Sr2HfZrO6 (P21/c, monoclinic)
functional: PBE
electron effective mass m*: 0.69 m_0

2H-CuAlO2
functional: PBEsol
crystal density: 5.124 g/cm³
mean distance to the closest neighbouring atom: 1.869 Å
a-axis lattice constant: 2.851 Å
cell parameter along the c axis: 11.29 Å
average of the 6 shortest interatomic distances from the Al site: 1.908 Å
experimental value: a = 2.858, c = 11.293 Å (diffraction); CuAlO2 (rhombohedral, R-3m): density = 5.104 g/cm³ (X-ray)

InGa2As3 (I-4m2, tetragonal), -0.8% biaxial strain in the (001) plane
functional: CHGNet 0.3.0 (machine-learned potential)
remark: without LO-TO splitting
ω_max(Γ): 179 1/cm

ordered FeSe0.5Te0.5 (P-6m2, hexagonal)
functional: PBE
average DOS within approximately ±0.2 eV of the Fermi level: 1.086 states/eV per atom
average band velocity magnitude at E_F: 2.738 10⁵ m/s
spin polarization ratio near the Fermi energy: -44.50 %
maximum atom-resolved spin moment: 2.233 μ_B

FeO (Fm-3m)
functional: LDA
net spin moment: 1.98 μB per atom

Ti (Fm-3m), +1.6% uniaxial strain along [110]
functional: GFN1-xTB (tight binding)
V/N: 18.4 Å^3/atom
experimental value: unstrained Ti (P63/mmc): volume = 17.66 Å³/atom (diffraction)

Pb2SnTi3O9 (P-3m1)
functional: PBEsol
remark: doubtful
electron effective mass m*: 0.65 m_0

ordered Mg0.5Zn0.5O (P3m1, trigonal), +0.5% biaxial strain in the (0001) plane
functional: PBE
V/N: 12.3 Å^3/atom

ordered CdSe0.25Te0.75 (R3m, rhombohedral), +2% biaxial strain in the (10-10) plane
functional: PET-OMat-S (machine-learned potential)
V/N: 35.4 Å^3/atom

Sc3AlN4 (I4/mmm), +0.5% biaxial strain in the (001) plane
functional: r2SCAN
lowest q = 0 optical phonon frequency ν_opt (minus sign if imaginary): -125.0 1/cm

MoSSe (P63mc, hexagonal), +2.4% biaxial strain in the (0001) plane
functional: PBE0
calculated energy band gap: 1.79 eV
experimental value: MoSSe (P3m1): band gap = 1.96 eV (film, 1 layer, 13 K, scanning tunnelling spectroscopy)

BaHfSi3O9 (P-6c2, hexagonal), +0.8% biaxial strain in the (0001) plane
functional: PET-MAD-S 1.6 (machine-learned potential)
V/N: 14.3 Å^3/atom
experimental value: unstrained BaHfSi3O9 (P-6c2): volume = 14.20 Å³/atom (diffraction)

Sr2CaPb3O9 (Cmmm, orthorhombic)
functional: LDA
formation enthalpy: -1.93 eV/atom

Li2Sr6SbAsO12 (R-3)
functional: GLLB-SC
calculated smallest direct gap: 6.407 eV

SnO2 (P63/mmc, hexagonal)
functional: rigid-ion Morse (force field)
V/N: 29.0 Å^3/atom
experimental value: SnO2 (P42/mnm): volume = 11.92 Å³/atom (diffraction)

NdMn4Cu3O12 (Im-3)
functional: PBE+U
formation enthalpy: -1.84 eV/atom

TaGeSi (I4mm, tetragonal), on the lattice of MoGeSi
functional: PBEsol
calculated energy band gap: 0.00 eV
experimental value: unstrained TaGeSi (phase not stated): band gap = 0 eV (metallic, no gap)

ZnAl2HfO6 (P-3m1)
functional: MACE-MPA-0+D3(BJ) (machine-learned potential)
V/N: 11.2 Å^3/atom

Ga3PSb2 (I4/mmm)
functional: PBE
average DOS within approximately ±0.2 eV of the Fermi level: 0.480 states/eV per atom

CuAu-ordered GaAs0.5P0.5, on the lattice of Al2AsP
functional: PBE
remark: doubtful
ε_∞ (isotropic average): 12.83
mean long-wavelength refractive index: 3.582

TaNb2WRu2 (P4mm), +0.75% biaxial strain in the (110) plane
functional: SevenNet-l3i5 (machine-learned potential)
V/N: 16.6 Å^3/atom

ZrCrCSi (R3m, rhombohedral)
functional: PET-OMat-S (machine-learned potential)
elastic tensor component C44: 27.78 GPa
ν_VRH: 0.369
speed of sound (longitudinal, polycrystalline): 5.992 km/s
isotropic aggregate V_S: 2.730 km/s
θ_D from elastic constants: 384.3 K

cotunnite-type BaH2, +1.2% uniaxial strain along [100]
functional: PBEsol
lowest q = 0 optical phonon frequency ν_opt (minus sign if imaginary): 62.42 1/cm
ε_∞ (isotropic average): 4.566
mean long-wavelength refractive index: 2.137

In4P3Cl3 (P-1)
functional: PBE+D3(BJ)
average DOS within approximately ±0.2 eV of the Fermi level: 0.355 states/eV per atom

Rb5NaSe3 (P-62m, hexagonal)
functional: PBE
crystal density: 2.972 g/cm³
mean distance to the closest neighbouring atom: 3.185 Å
a-axis lattice constant: 9.360 Å
cell parameter along the c axis: 5.062 Å
average of the 3 shortest interatomic distances from the Na site: 2.773 Å

L12 Ni3Fe (Pm-3m, cubic)
functional: optB86b-vdW
V/N: 10.8 Å^3/atom
experimental value: volume = 11.14 Å³/atom (diffraction)

IrO2 (Pa-3), +2% biaxial strain in the (111) plane, other dimensions held
functional: PET-OMat-S (machine-learned potential)
strain energy: 15.40 meV/atom
average in-plane normal stress (+ tensile, − compressive): 12.04 GPa

WMoS2Se2 (P3m1), -0.75% biaxial strain in the (0001) plane
functional: PBE+D3(BJ)
a-axis lattice constant: 3.188 Å
cell parameter along the c axis: 12.46 Å
crystal density: 7.596 g/cm³
mean distance to the closest neighbouring atom: 2.443 Å
distance from selenium to the closest atom in its first coordination shell: 2.517 Å
longest center-to-vertex distance in the Se coordination polyhedron: 2.525 Å

NbTiO4 (P4/mmm, tetragonal), +1.6% uniaxial strain along [001], other dimensions held
functional: MACE-MPA-0 (machine-learned potential)
strain energy: 4.063 meV/atom
uniaxial stress (+ tensile, − compressive): 7.936 GPa

ordered Al0.5Sc0.5N (C2/m, monoclinic)
functional: revPBE
V/N: 10.3 Å^3/atom

Sc2BiAlO6 (P-6m2, hexagonal)
functional: LDA
hole effective mass m_h* harmonically averaged over directions: 0.737 m_0

Bi2Sb2STe5, 2D sheet
functional: PBE
a-axis lattice constant: 4.315 Å
b: 7.471 Å
mean distance to the closest neighbouring atom: 2.951 Å
distance between the outermost atomic planes: 7.593 Å